Computed values

GGA-PBEsol run on cubic zirconia (space group Fm-3m) finished: heat of formation = -3.5 eV atom⁻¹ [observed: ZrO2 (phase not stated): formation enthalpy = -258.2 kcal/mol (298 K)]
rev-vdW-DF2 run on CdSn3O4 (space group P4mm) finished: mean atomic volume = 18 Å³/atom
SCAN run on WTaGe2Si2 (space group P4mm) finished: heat of formation = -0.2 eV atom⁻¹
r²SCAN run on Sn3C2Ge (space group P63mc) finished: near-Fermi-level density of states (DOS, window half-width ≈ 0.4 eV) = 0.177 states/eV per atom
MACE-MPA-0 (machine-learned potential) run on ordered Pt2Si0.5Ge0.5 (space group P-6m2) finished: mean atomic volume = 15 Å³/atom
GGA-PBE run on cubic rubidium lead iodide finished: calculated density = 4.290 g cm⁻³, mean nearest-neighbour distance = 3.459 Å, unit-cell parameter a = 6.388 Å, mean distance d_avg of the 12 nearest atoms from the Rb site = 4.517 Å
GGA-PBEsol run on Nb4Al3C6 (space group P63/mmc) finished: near-Fermi-level density of states (DOS, window half-width ≈ 0.4 eV) = 0.212 states/eV per atom
r²SCAN+D3(BJ) run on NbNBr (space group Pmn21), cell parameters taken from NbNCl finished: near-Fermi-level density of states (DOS, window half-width ≈ 0.2 eV) = 0.372 states/eV per atom
MACE-MPA-0 (machine-learned potential) run on wurtzite AlSb (space group P63mc), -2.4% biaxial strain in the (0001) plane finished: mean atomic volume = 29 Å³/atom [observed: unstrained AlSb (F-43m): volume = 28.86 Å³/atom (diffraction)]
rev-vdW-DF2 run on ordered MoS0.5Se1.5 (space group P-6m2) (remark: doubtful: it includes the strain energy of another functional's geometry) finished: heat of formation = -0.7 eV atom⁻¹
SevenNet-0 (machine-learned potential) run on CsCl-type YZn finished: vL (polycrystal) = 3.966 km/s, transverse elastic wave velocity in the polycrystal = 1.908 km/s, elastic Debye temperature θD = 224.6 K [observed: Debye temperature = 306.8 K (single crystal, from elastic constants, single-crystal elastic constants)]
r²SCAN+rVV10 run on Co-Pd-Sn compound CoPdSn4 (space group P4/mmm), cell parameters taken from CoNiSn4 finished: near-Fermi-level density of states (DOS, window half-width ≈ 0.2 eV) = 0.295 states/eV per atom
MS2 run on cubic perovskite barium titanate (remark: doubtful: it includes the strain energy of another functional's geometry) finished: heat of formation = -3.2 eV atom⁻¹ [observed: BaTiO3 (P4mm): formation enthalpy = -1660 kJ/mol, or -3.441 eV/atom (298 K, Barin's thermochemical tables)]
PBE+D3(BJ) run on SbBN2 (space group R3) finished: mean atomic volume = 15 Å³/atom
GGA-PBE run on CuZn2InSe4 (space group I-42m), at 1.5 GPa finished: mean atomic volume = 24 Å³/atom
r²SCAN run on Y2SiGeO7 (space group Cm), uniaxial [010] strain of -2% finished: E(ε) − E(0) = 1.729 meV per atom, tension-positive uniaxial stress = -1.835 GPa